Computed values

Experiment gives Ag2O (Pn-3m) a highest zone-centre phonon of 540 cm⁻¹ (powder, 300 K, far-infrared absorption). According to r²SCAN, cuprite-type silver oxide (remark: without LO-TO splitting) has a highest phonon wavenumber at q = 0 (without LO–TO splitting) of 549 cm⁻¹.